IrMoO₅ in #38, -1.2% (001) biaxial strain / MACE-MPA-0 (machine-learned potential) / E_strain: 5.125 meV atom⁻¹ / mean in-plane stress σ∥ (positive = tensile): -5.143 GPa
BiFeO3 in P4mm, +3% biaxial strain in the (001) plane, other dimensions held / rev-vdW-DF2 / mean NN distance: 2.011 Å / shortest Fe–neighbor distance in the first coordination shell: 1.838 Å / maximum distance from Fe to its first-shell neighbors: 2.019 Å
Pb₅SnSe₆ in #10, -0.8% (010) biaxial strain / r²SCAN / volume: 28.9 Å³/atom
Ti₃VC₂N₂ in #160, -4.5% (0001) biaxial strain / GGA-PBEsol / out-of-plane strain ε⊥ for the (0001) orientation: 3.093 %
Zn₇S₂Se₅ in #160, +1.5% uniaxial strain parallel to [0001] / DFT-LDA / volume: 21.1 Å³/atom
h-MgO in P63/mmc, -1.6% biaxial strain in the (11-20) plane / GGA-PBE / out-of-plane strain ε⊥ for the (112̄0) orientation: 1.802 %
InAlN2 in P-6m2 / SCAN / calculated VBM–CBM gap: 1.09 eV [measured: Al0.5In0.5N (alloy, wurtzite, P63mc): optical gap = 2.56 eV (film, sputtered on sapphire, degenerate n-type 10^20-10^21 cm-3, Burstein-Moss shifted)]
K₂MnPI in #46, +2% (100) biaxial strain / GGA-PBE (remark: not the ground state; doubtful: the gap is so narrow that the bands may be inverted) / harmonic average of the effective mass of holes over crystal directions: 2.401 m0
simple cubic Sn / r²SCAN / volume: 28.6 Å³/atom [measured: Sn (I41/amd): volume = 27.05 Å³/atom (diffraction)]
ZrTaNbN₃ in #12 / DFT-LDA / E_form: -1.86 eV atom⁻¹
CoCu₂Sn in #99 / PW91 (remark: doubtful: it includes the strain energy of another functional's geometry) / E_form: 0.18 eV atom⁻¹
ordered Sn₀.₅Ge₀.₅S₀.₅Te₀.₅ in #160 / r²SCAN / wavenumber of the lowest-lying optical phonon at the Brillouin zone centre (negative if imaginary): 57.24 cm⁻¹
Li₃AlAs₂Mo₂O₁₄ in #2, -1.2% uniaxial strain parallel to [001] / PBE0@PBE / calculated direct band gap: 5.460 eV
Sc₂AlN₃ in #164 / GW (G0W0@PBEsol) / calculated direct band gap: 3.014 eV
MnFeCoPd in #99 / GGA-PBEsol / net magnetization: 0.00 μB per atom
ordered Cd₀.₇₅Hg₀.₂₅Te in #215, +2% (001) biaxial strain / Stillinger-Weber (force field) / volume: 34.5 Å³/atom
B₂NP in #187, P = 2 GPa / GFN1-xTB (tight binding) (remark: without LO-TO splitting) / highest phonon wavenumber at q = 0 (without LO–TO splitting): 1375 cm⁻¹
Y₈Fe₅B₁₂ in #44 / GGA-PBE / lattice parameter along the a axis: 3.638 Å / unit-cell edge length b: 7.251 Å / lattice parameter c: 26.11 Å
AuCuFe2Bi2 in P-4m2 / MACE-MPA-0 (machine-learned potential) (remark: doubtful: it relaxed to a cell whose proportions differ from the given one's by over 8%) / wavenumber of the lowest-lying optical phonon at the Brillouin zone centre (negative if imaginary): 57.15 cm⁻¹
CuInF₄ in #65, [010]–[100] shear strain: +5.4% / r²SCAN / net magnetization: 0.02 μB per atom
GaInP2 in P3m1 / r²SCAN / wavenumber of the lowest-lying optical phonon at the Brillouin zone centre (negative if imaginary): 47.98 cm⁻¹
HfMo₃N₄ in #123 / MACE-MPA-0 (machine-learned potential) / E_form: -0.61 eV atom⁻¹
V₆CuNi in #200 / GGA-PBE / calculated density: 6.902 g cm⁻³ / mean NN distance: 2.392 Å / lattice parameter along the a axis: 4.687 Å / average nearest-neighbor distance at the 12-coordinate Cu site: 2.626 Å
InNO4 in P3221, -1% uniaxial strain along [11-20] / HSE06@PBE / calculated VBM–CBM gap: 3.36 eV